{"compound": "Hf6SnGeN2", "space_group": "Amm2, No. 38", "system": "1/1 superlattice", "method": "PET-OMat-S (machine-learned potential)", "formation energy [eV/atom]": -1.03}
{"compound": "TaWRu4In2", "space_group": "R-3m, No. 166", "system": "2/2 superlattice", "method": "r2SCAN+rVV10", "remark": "doubtful: it includes the strain energy of another functional's geometry", "formation energy [eV/atom]": -0.17}
{"compound": "La2PdPtGe4", "space_group": "Amm2, No. 38", "system": "1/1 superlattice", "method": "MACE-MPA-0 (machine-learned potential)", "atomic volume [Å³/atom]": 21.5}
{"compound": "La2TeSO2", "space_group": "C2/m, No. 12", "system": "4/4 superlattice", "method": "DFT (PBEsol)", "formation energy [eV/atom]": -2.58}
{"compound": "W2B", "space_group": "Pbcn, No. 60", "method": "r2SCAN meta-GGA", "DOS within ~0.4 eV of EF [states/eV per atom]": 0.394}
{"compound": "Ag2ScAlO4", "space_group": "P2/m", "system": "3 + 3 superlattice", "method": "r2SCAN meta-GGA", "formation energy [eV/atom]": -2.31}
{"compound": "δ′-Ti2N", "method": "BEEF-vdW", "atomic volume [Å³/atom]": 12.7, "experiment": "volume 12.58 Å³/atom (diffraction)"}
{"compound": "InSn", "space_group": "P4/mmm, No. 123", "system": "3/3 superlattice", "method": "HSE12s", "DOS within ~0.4 eV of EF [states/eV per atom]": 0.419}
{"compound": "ordered Al0.5In0.5B2", "space_group": "Pmmm, No. 47", "system": "1/1 superlattice", "method": "LDA (VWN)", "DOS within ~0.4 eV of EF [states/eV per atom]": 0.160}
{"compound": "NaCuMnTeSe", "space_group": "P3m1, No. 156", "system": "1/1 superlattice", "method": "DFT (PBEsol)", "bulk modulus [GPa]": 38}
{"compound": "Cu5Sn", "space_group": "R32, No. 155", "method": "r2SCAN meta-GGA", "DOS within ~0.4 eV of EF [states/eV per atom]": 0.279}
{"compound": "Mg2Cd2Hg2S4TeSe", "space_group": "Cm, No. 8", "system": "1/1 superlattice", "method": "PET-OMat-S (machine-learned potential)", "bulk modulus [GPa]": 47}
{"compound": "U2SbAsSe2", "space_group": "P2_1/m, No. 11", "system": "2/2 superlattice", "method": "r2SCAN meta-GGA", "net magnetization [μB per atom]": 0.91}
{"compound": "FeNiZn4CdAg", "space_group": "Pmmm, No. 47", "system": "1/1 superlattice", "method": "PET-OMat-S (machine-learned potential)", "Voigt–Reuss–Hill shear modulus [GPa]": 34.63, "Young's modulus (Voigt–Reuss–Hill average) [GPa]": 92.94, "highest Γ-point phonon frequency of the simulation cell [cm-1]": 205.3, "Poisson's ratio (Hill)": 0.342, "polycrystalline longitudinal sound velocity [km s⁻¹]": 4.137, "transverse elastic wave velocity in the polycrystal [km s⁻¹]": 2.027}
{"compound": "VMn2", "space_group": "I4/mmm, No. 139", "method": "PET-OMat-S (machine-learned potential)", "C44 [GPa]": 94.91, "highest Γ-point phonon frequency of the simulation cell [cm-1]": 313.2, "Poisson's ratio (Hill)": 0.279, "polycrystalline longitudinal sound velocity [km s⁻¹]": 6.486, "transverse elastic wave velocity in the polycrystal [km s⁻¹]": 3.593, "Debye temperature from elastic constants [K]": 527.2}
{"compound": "ScNi4Au", "space_group": "F-43m, No. 216", "method": "MS2", "DOS within ~0.4 eV of EF [states/eV per atom]": 0.835}